First-principles data

Task: estimate the HSE06@PBE result for a freestanding sheet of SnSSe [#12] (1 layer).
Answer: theoretical minimum direct band gap 1.634 eV

Q: What does DFT (r2SCAN) give for brookite TiO2?
A: The theoretical widest band gap in the vicinity of the Fermi level is 2.753 eV and the theoretical HOMO-LUMO gap is 2.753 eV.
As measured, TiO2 (Pbca) has a band gap of 3.2 eV (brookite).

Q: What does DFT (PBE) give for a neutral O vacancy in cubic BaZrO3 [Pm-3m] (35-atom cell)?
A: The mean radial displacement of the defect's first coordination shell (positive outward) is 0.030 Å and the largest displacement of a host atom is 0.071 Å.

Q: What does PET-MAD-S 1.6 (machine-learned potential) give for CdZn4S5 [R3m]?
A: The lowest zone-centre optic mode frequency (negative when imaginary) is 36.07 1/cm.

Q: What does r2SCAN+D3(BJ) give for a substitutional Zn impurity at the Ga site (Zn_Ga) (site 2 of 3) in Ga3P2As [#36] (16.7% Zn)?
A: The theoretical widest band gap in the vicinity of the Fermi level is 1.365 eV and the theoretical HOMO-LUMO gap is 0.000 eV.

Task: estimate the rev-vdW-DF2 result for a freestanding sheet of orthorhombic GeSe (2 layers).
Answer: ionization potential 4.71 eV
In experiments on GeSe (orthorhombic layered, Pnma), the ionisation energy is 5.48 eV (XPS).

Task: estimate the PBE+D3(BJ) result for ordered WS0.5Se1.5 [#12].
Answer: theoretical Eg 0.82 eV

Task: estimate the DFT (PBEsol) result for the (100) facet of cristobalite-type GeO2 [#92] (5.0 Å film).
Answer: ionization potential 8.43 eV

Q: What does PET-MAD-S 1.6 (machine-learned potential) give for a substitutional N impurity at the C site (N_C) (next to 6 Zr) in Zr3NbC4 [#166] (1 in 16)?
A: The substitution energy E_sub is -2.31 eV.

Task: estimate the DFT (PBEsol) result for the (110) facet of Sn2F3I [#63] (8.1 Å film).
Answer: surface energy σ 0.16 J/m²

Task: estimate the DFT (PBE) result for a neutral Si vacancy defect (Vac_Si) (site 2 of 4) in ordered Si0.5Ge0.5 [#156] (32-atom cell) (remark: doubtful: the cell, or its vacuum, may be too small for this result).
Answer: mean radial displacement of the defect's first coordination shell (positive outward) 0.218 Å and largest displacement of a host atom 0.873 Å

Task: estimate the LAK result for a freestanding sheet of CdI2-type SnSe2 (2 layers).
Answer: CBM depth below vacuum 5.07 eV
In the lab, SnSe2 (P-3m1) shows an electron affinity of 5.18 eV (n-type).

Q: What does DFT (PBE) give for InGaO3 [#161]?
A: The theoretical Eg is 1.49 eV.
Measurements on InGaO3 (β-Ga2O3 type, C2/m) find a band gap of 3.3 eV (approximate).

Task: estimate the RPBE result for the (110) facet of chalcopyrite CuInTe2 (6.6 Å film) (remark: doubtful: this method may have relaxed the cell to another structure than the given one).
Answer: ionization potential 4.88 eV

Task: estimate the DFT (PBE) result for the (11-20) facet of ZnSiSb2 [#156] (6.5 Å film).
Answer: mean nearest-neighbour (NN) spacing 2.573 Å, slab thickness d between the centres of the outermost atoms 4.882 Å and shortest interatomic distance d_min 2.355 Å

Task: estimate the optB88-vdW result for a freestanding sheet of HfTe2 [#164] (1 layer).
Answer: energy of cleavage 0.37 J/m²

Task: estimate the DFT (PBE) result for a substitutional C impurity at the N site (C_N) in B1 AlN (6.25% C).
Answer: theoretical widest band gap in the vicinity of the Fermi level 3.979 eV and theoretical HOMO-LUMO gap 0.000 eV
Experimentally, undoped AlN (P63mc) has a band gap of 5.9 eV.

Q: What does DFT (PBE) give for Zr3VO8 [#71]?
A: The a is 6.356 Å, the b lattice parameter is 6.818 Å, the cell length c is 6.819 Å, the mass density is 5.086 g/cm³, the mean nearest-neighbour (NN) spacing is 2.014 Å and the shortest interatomic distance d_min is 1.950 Å.

Task: estimate the rev-vdW-DF2 result for WMoO6 [Pm] (remark: doubtful).
Answer: conduction-band effective mass 0.73 m_0

Task: estimate the AM05 result for ZrTi2TaVN5 [#44] (remark: doubtful).
Answer: formation energy -1.71 eV/atom

Q: What does PET-OMat-S (machine-learned potential) give for a neutral Ga vacancy defect (Vac_Ga) (site 4 of 4) in In2Ga4PSb5 [#6] (24-atom cell, from the pure elements)?
A: The formation energy E_f is 2.15 eV.

Q: What does AM05 give for the (11-20) surface of CoAgAl4 [R-3m] (6.2 Å film)?
A: The theoretical Eg is 0.00 eV.

Task: estimate the DFT (r2SCAN) result for a neutral P vacancy defect (Vac_P) in AlInGaPSb2 [#4] (24-atom cell, from the pure elements).
Answer: formation energy E_f 2.99 eV

Q: What does PBE+D3(BJ) give for a freestanding sheet of Hf2TiS6 [#12] (1 layer)?
A: The energy of cleavage is 0.42 J/m².

Q: What does DFT (r2SCAN) give for the (010) surface of Ge2Sb2Te5 [Cm] (6.0 Å film)?
A: The mean nearest-neighbour (NN) spacing is 2.743 Å, the slab thickness d between the centres of the outermost atoms is 3.483 Å and the shortest interatomic distance d_min is 2.695 Å.

Task: estimate the HSEsol result for a neutral Sc vacancy in ScBiAl2O6 [R3] (40-atom cell).
Answer: theoretical widest band gap in the vicinity of the Fermi level 3.129 eV, theoretical HOMO-LUMO gap 0.613 eV, net spin magnetization integrated over the cell 2.981 μB and largest atomic spin magnetic moment 0.249 μB

Task: estimate the revPBE result for the (100) facet of Sc3In2AlN6 [#12] (9.5 Å film) (remark: doubtful: it includes the strain energy of another functional's geometry).
Answer: surface energy σ 1.73 J/m²

Q: What does DFT (r2SCAN) give for LiLa2FeO6 [R-3]?
A: The a is 5.450 Å and the cell length c is 13.08 Å.

Task: estimate the DFT-LDA result for the (11-20) facet of ZrVWC2 [#160] (9.3 Å film).
Answer: theoretical Eg 0.00 eV

Q: What does DFT (PBEsol) give for a substitutional Sb impurity at the Ge site (Sb_Ge) in ordered Mg2Sn0.5Ge0.5 [#123] (1 in 4)?
A: The theoretical HOMO-LUMO gap is 0.000 eV.

Task: estimate the PBE+D3(BJ) result for a substitutional As impurity at the Se site (As_Se) (site 2 of 3) in ordered GaTe0.25Se0.75 [#156] (16.7% As).
Answer: a 3.870 Å, cell length c 15.85 Å, average distance from the dopant site to its 3 nearest neighbors 2.422 Å and volume change per atom -0.650 %

Q: What does MACE-MPA-0 (machine-learned potential) give for ZnCdSn2O6 [#8]?
A: The Debye characteristic temperature from elastic data is 408.2 K.